DFT results

We ran HSE12s on ordered Sn0.25Si0.75 (R-3m) ((0001) plane strained biaxially by +3%) and found that its theoretical smallest direct gap is 0.525 eV, its energy relative to the unstrained cell is 22.85 meV/atom and its mean in-plane stress, positive in tension is 4.964 GPa.

When SnLaN2I (P2_1/m) (P = 2 GPa) is calculated with rSCAN, the theoretical smallest direct gap is 1.873 eV.

We ran r²SCAN on ordered Cd0.75Hg0.25Te (R3m) and found that its theoretical smallest direct gap is 0.530 eV. Experimentally, Cd0.75Hg0.25Te (alloy, F-43m) has an optical gap of 1.03 eV (film, electrodeposited, annealed at 300 C, optical absorption).

We ran DSH on CsCaLaCl6 (P312) and found that its theoretical smallest direct gap is 9.386 eV.

When ZnSnO3 (Amm2) is calculated with CAM-B3LYP, the theoretical smallest direct gap is 5.225 eV. Measurements on ZnSnO3 (R-3) find a band gap of 3.7 eV (powder, optical absorption).

When RbLaS2 (R3m) is calculated with r2SCANh, the theoretical smallest direct gap is 3.932 eV.

We ran HSE on Cu2O3 (Fdd2) (on the lattice of Ag2O3) and found that its theoretical smallest direct gap is 1.240 eV.

When Ge2Si (P3m1) is calculated with CAM-B3LYP, the theoretical smallest direct gap is 3.854 eV.

When TlAgS (P4/nmm) is calculated with HSE, the theoretical smallest direct gap is 1.460 eV and the hole mass (harmonic mean over directions) is 0.572 m_e.

We ran HISS+SOC on Lu2O2Te (P-3m1) (fixed Lu2O2Se cell) and found that its theoretical smallest direct gap is 1.461 eV.

When TiBaN2 (I-42d) is calculated with RS-DDH, the theoretical smallest direct gap is 2.869 eV.

We ran GGA-PBEsol on Fr2AsCl5 (I4mm) (+1.5% equibiaxial strain in (001), other strain components zero) and found that its theoretical smallest direct gap is 3.332 eV.